{"compound": "Zr₂N", "space_group": "P4₂/mnm", "system": "on the lattice of Ti2N", "method": "DFT (PBEsol)", "ρλ product along [001] [10⁻¹⁶ Ω m²]": 6.303}
{"compound": "1T-HfSe₂", "system": "+0.8% uniaxial strain along [1-100]", "method": "HSE06+D3", "mean transverse normal strain [%]": -0.122}
{"compound": "GaBiS2", "space_group": "P2/c", "method": "DFT (PBEsol)", "wavenumber of the lowest-lying optical phonon at the Brillouin zone centre (negative if imaginary) [cm^-1]": 29.16}
{"compound": "TaPt2", "space_group": "Cmcm", "system": "+1.5% uniaxial strain along [100], other dimensions held", "method": "OFR2", "electronic DOS in a window of about ±0.2 eV centered on the Fermi energy [states/eV per atom]": 0.390, "E_strained − E_unstrained [meV/atom]": 5.024, "uniaxial stress σ (positive in tension) [GPa]": 6.662}
{"compound": "AlN", "space_group": "F-43m", "system": "at 4 GPa", "method": "PET-OMat-S (machine-learned potential)", "cell volume per atom [Å³ per atom]": 10.5, "experiment": "AlN (P63mc) at ambient pressure: volume = 10.43 Å³/atom (diffraction)"}
{"compound": "AuAgS₄", "space_group": "P2/c", "method": "hybrid DFT (HSE06)", "theoretical band-gap energy [eV]": 1.04}
{"compound": "Ag2HgSnSTe3", "space_group": "Cm", "system": "at 4 GPa", "method": "DFT (r2SCAN)", "theoretical smallest valence-to-conduction band gap at the same k-point [eV]": 0.561}
{"compound": "GePb₂Si₂C₄Sn", "space_group": "P1", "system": "+1% uniaxial strain along [001], other dimensions held", "method": "DFT (PBEsol)", "E_strained − E_unstrained [meV/atom]": 1.195, "uniaxial stress σ (positive in tension) [GPa]": 2.369}
{"compound": "BaSrZn2Si2", "space_group": "P-3m1", "method": "hybrid DFT (HSE06)", "theoretical band-gap energy [eV]": 0.00}
{"compound": "super-Cmcm InSb", "system": "+2.4% uniaxial strain along [001], other dimensions held", "method": "DFT (PBEsol)", "electronic DOS in a window of about ±0.4 eV centered on the Fermi energy [states/eV per atom]": 0.384, "uniaxial stress σ (positive in tension) [GPa]": 1.348}
{"compound": "ZnInAlSeTe₃", "space_group": "P1", "method": "SevenNet-l3i5 (machine-learned potential)", "compression modulus [GPa]": 29}
{"compound": "YV₂Ga₂", "space_group": "I4/mmm", "method": "hybrid DFT (HSE06)", "theoretical band-gap energy [eV]": 0.00}
{"compound": "CaAg₂SiSTe₃", "space_group": "Cm", "method": "AM05", "theoretical smallest valence-to-conduction band gap at the same k-point [eV]": 1.264}
{"compound": "VCoAs", "space_group": "P4/nmm", "method": "PET-OMat-S (machine-learned potential)", "single-crystal elastic constant C44 [GPa]": 31.09, "highest phonon frequency at q = 0 for the cell used in the calculation [cm^-1]": 304.7, "Poisson's ratio (Hill)": 0.386}
{"compound": "Sc₄Ru₃Ir", "space_group": "Im-3m", "method": "DFT (PBEsol)", "electronic DOS in a window of about ±0.4 eV centered on the Fermi energy [states/eV per atom]": 0.740, "arithmetic mean of the Voigt and Reuss shear moduli [GPa]": 69.88, "Young's modulus (Voigt–Reuss–Hill average) [GPa]": 183.6, "highest phonon frequency at q = 0 for the cell used in the calculation [cm^-1]": 280.4, "ΔH_mix relative to ScIr (Pm-3m) and ScRu (Pm-3m) [meV/atom]": -24.71, "Poisson's ratio (Hill)": 0.314}
{"compound": "BeZn₄S₄Se", "space_group": "R3m", "method": "r2SCAN+D4", "cell volume per atom [Å³ per atom]": 19.0}
{"compound": "Ca₂STe", "space_group": "R-3m", "method": "LC-ωPBE", "theoretical smallest valence-to-conduction band gap at the same k-point [eV]": 7.879}
{"compound": "Na₄BaSb₂", "space_group": "R-3m", "system": "on the lattice of Na4BaAs2", "method": "DFT (r2SCAN)", "wavenumber of the lowest-lying optical phonon at the Brillouin zone centre (negative if imaginary) [cm^-1]": 45.21}
{"compound": "Pt₂Co₃", "space_group": "R-3m", "method": "PBEsol+SOC", "electronic DOS in a window of about ±0.2 eV centered on the Fermi energy [states/eV per atom]": 1.015, "maximum local spin moment [μ_B]": 1.827, "largest orbital moment magnitude on any atom [μ_B]": 0.091}
{"compound": "SrCaSc4O8", "space_group": "F-43m", "method": "DFT (r2SCAN)", "crystallographic density D_x [g/cm^3]": 3.759, "average nearest-neighbor distance [Å]": 2.151, "lattice parameter a [Å]": 9.164, "mean Ca–neighbor distance (4 nearest neighbors) [Å]": 2.240, "mean Sr–neighbor distance (4 nearest neighbors) [Å]": 2.306}
{"compound": "HfNb₂V₃N₆", "space_group": "P312", "method": "hybrid DFT (HSE06)", "remark": "doubtful", "magnetization M [μ_B/atom]": 0.07}
{"compound": "Rb₂PbZn₂S₄", "space_group": "C2/m", "method": "DFT-LDA", "remark": "doubtful: it includes the strain energy of another functional's geometry", "E_f [eV per atom]": -0.95}
{"compound": "Hg₃Zn₅S₈", "space_group": "P3m1", "method": "DFT (r2SCAN)", "average electron effective mass [mₑ]": 0.14}
{"compound": "MnCo₂FeN", "space_group": "P4/mmm", "method": "DFT (r2SCAN)", "magnetization M [μ_B/atom]": 1.89}